Calculated properties

Formula, Space group, measured, Theory, Result
Ge6SeTe5, Cm, -, PET-OMat-S (machine-learned potential), "Hill-averaged shear modulus GH 18.88 GPa; polycrystalline Young's modulus (Hill) 46.67 GPa; VRH Poisson's ratio 0.236; longitudinal wave velocity of the polycrystalline aggregate 3.079 km s⁻¹; speed of sound (shear waves, polycrystal) 1.810 km s⁻¹; elastic-constant Debye temperature TD 197.4 K"
chalcopyrite MgSiP2, I-42d, -, PW91, Hill-averaged shear modulus GH 33.10 GPa; polycrystalline Young's modulus (Hill) 85.74 GPa; C11 114.8 GPa; C12 49.42 GPa; C13 57.97 GPa
HfGeO4, P4/nbm, -, MACE-MPA-0 (machine-learned potential), "Hill-averaged shear modulus GH 79.01 GPa; polycrystalline Young's modulus (Hill) 212.6 GPa; VRH Poisson's ratio 0.346; longitudinal wave velocity of the polycrystalline aggregate 6.321 km s⁻¹; speed of sound (shear waves, polycrystal) 3.070 km s⁻¹; elastic-constant Debye temperature TD 470.5 K"
wurtzite InP, P63mc, "InP (F-43m): shear modulus = 34.3 GPa (isotropic average of measured elastic constants), Young's modulus = 89 GPa", LDA, Hill-averaged shear modulus GH 33.44 GPa; polycrystalline Young's modulus (Hill) 86.65 GPa; C11 118.9 GPa; C12 51.86 GPa; C13 39.12 GPa
Fe6NbSn6, P6/mmm, -, SevenNet-0 (machine-learned potential), Hill-averaged shear modulus GH 14.19 GPa; polycrystalline Young's modulus (Hill) 40.84 GPa; C11 161.8 GPa; C12 90.90 GPa; C13 72.59 GPa; C33 211.4 GPa
Al2MgN2, R-3m, -, MACE-MPA-0 (machine-learned potential), Hill-averaged shear modulus GH 73.95 GPa; polycrystalline Young's modulus (Hill) 191.7 GPa; C11 306.0 GPa; C12 87.68 GPa; C13 59.88 GPa; C33 388.9 GPa
AgAlSSe, I212121, -, PBE, "Hill-averaged shear modulus GH 18.62 GPa; polycrystalline Young's modulus (Hill) 50.37 GPa; VRH Poisson's ratio 0.353; longitudinal wave velocity of the polycrystalline aggregate 4.332 km s⁻¹; speed of sound (shear waves, polycrystal) 2.066 km s⁻¹"
c-BP, -, "shear modulus = 136 GPa, Young's modulus = 324 GPa, C11 = 315 GPa (293 K), C12 = 100 GPa (zincblende, 298 K, Brillouin scattering), C44 = 160 GPa (293 K), Poisson's ratio = 0.19", GFN1-xTB (tight binding), Hill-averaged shear modulus GH 135.0 GPa; polycrystalline Young's modulus (Hill) 317.3 GPa; C11 304.5 GPa; C12 92.01 GPa; C44 158.4 GPa; VRH Poisson's ratio 0.175
WO3, Pm-3m, -, MACE-MPA-0 (machine-learned potential), "Hill-averaged shear modulus GH 112.7 GPa; polycrystalline Young's modulus (Hill) 286.3 GPa; energy per atom referenced to the P4/ncc structure 1.65 meV atom⁻¹; VRH Poisson's ratio 0.271; longitudinal wave velocity of the polycrystalline aggregate 7.321 km s⁻¹; speed of sound (shear waves, polycrystal) 4.105 km s⁻¹"
α-cristobalite O2Si, P41212, "shear modulus = 39.1 GPa (α-cristobalite, 298 K, isotropic average), Young's modulus = 65.2 GPa (low cristobalite), C11 = 59.4 GPa (single crystal, Brillouin scattering), C12 = 3.8 GPa (single crystal, Brillouin scattering), C13 = -4.4 GPa (Brillouin scattering), C33 = 42.4 GPa (Brillouin scattering)", r2SCAN, Hill-averaged shear modulus GH 42.41 GPa; polycrystalline Young's modulus (Hill) 64.62 GPa; C11 57.20 GPa; C12 4.72 GPa; C13 -9.05 GPa; C33 46.73 GPa
Al3C4Nb2, P63/mmc, -, SevenNet-l3i5 (machine-learned potential), Hill-averaged shear modulus GH 91.77 GPa; polycrystalline Young's modulus (Hill) 240.8 GPa; C11 369.4 GPa; C12 214.9 GPa; C13 120.4 GPa; C33 303.8 GPa
Ti2N2O, Cmc21, -, PBEsol, Hill-averaged shear modulus GH 28.06 GPa; polycrystalline Young's modulus (Hill) 77.09 GPa